{"compound": "PtNi3Al4", "space_group": "P4/mmm", "system": "+1.6% biaxial strain in the (001) plane", "method": "PBE", "volume [Å3/atom]": 12.8}
{"compound": "tetragonal Fe₂Co₃Cu₃", "space_group": "No. 99", "system": "+1.2% isotropic strain within the (001) plane", "method": "EAM (force field)", "volume [Å3/atom]": 11.7}
{"compound": "Cu3In2AlO6", "space_group": "P-3m1", "system": "+0.5% biaxial strain in the (10-10) plane", "method": "SevenNet-l3i5 (machine-learned potential)", "volume [Å3/atom]": 12.9}
{"compound": "TiTaC2", "space_group": "P2/m", "method": "PBEsol", "volume [Å3/atom]": 10.4}
{"compound": "trigonal YAl₄BN₆", "space_group": "No. 156", "method": "AM05", "volume [Å3/atom]": 10.8}
{"compound": "hexagonal MoAg", "space_group": "No. 187", "method": "PBEsol", "volume [Å3/atom]": 15.9}
{"compound": "tetragonal La₃BiO₄Cl₄", "space_group": "No. 107", "method": "PBE", "volume [Å3/atom]": 19.8}
{"compound": "hexagonal InTe", "space_group": "No. 194", "method": "PBEsol", "volume [Å3/atom]": 36.2, "measured": "InTe (Fm-3m): volume = 29.22 Å³/atom (diffraction)"}
{"compound": "rhombohedral CdPbSe₂", "space_group": "No. 166", "method": "MACE-MPA-0 (machine-learned potential)", "volume [Å3/atom]": 26.7}
{"compound": "VW2MoSe8", "space_group": "P-6m2", "method": "PBE+D3(BJ)", "volume [Å3/atom]": 19.7}
{"compound": "trigonal Ta₂WNbSe₈", "space_group": "No. 156", "method": "PBE+D3(BJ)", "volume [Å3/atom]": 21.0}
{"compound": "orthorhombic BAlN₂", "space_group": "No. 31", "method": "SevenNet-l3i5 (machine-learned potential)", "volume [Å3/atom]": 8.1}
{"compound": "polar orthorhombic ZrO₂", "system": "-1% isotropic strain within the (100) plane", "method": "PET-OMat-S (machine-learned potential)", "volume [Å3/atom]": 11.4, "measured": "unstrained ZrO2 (Pca21): volume = 11.28 Å³/atom (diffraction)"}
{"compound": "cubic Ag₂CoBi", "space_group": "No. 225", "method": "LDA", "volume [Å3/atom]": 17.5}
{"compound": "Ga2Al3Sb5", "space_group": "Imm2", "system": "-1.5% biaxial strain in the (100) plane", "method": "PET-OMAD-S+D3(BJ) (machine-learned potential)", "volume [Å3/atom]": 27.4}
{"compound": "tetragonal PbGeSi₁₄", "space_group": "No. 111", "system": "-0.8% axial strain in the [001] direction", "method": "PET-MAD-S 1.6 (machine-learned potential)", "volume [Å3/atom]": 21.3}